Calculated properties

Compound; Space group; System; Method; Average volume per atom [Å3/atom]; experimental value
Sc4AgNi2Zn; R-3m, No. 166; -; DFT (r2SCAN); 17.4; -
VCo3; Pm-3m, No. 221; +0.8% (001) biaxial strain; DFT (r2SCAN); 10.6; unstrained VCo3 (P6/mmm): volume = 11.21 Å³/atom (diffraction)
HfNbCoSi2; C2/m, No. 12; -1.5% (010) biaxial strain; DFT (PBEsol); 14.3; -
NiPdIn2; Pmm2; -; DFT (r2SCAN); 16.3; -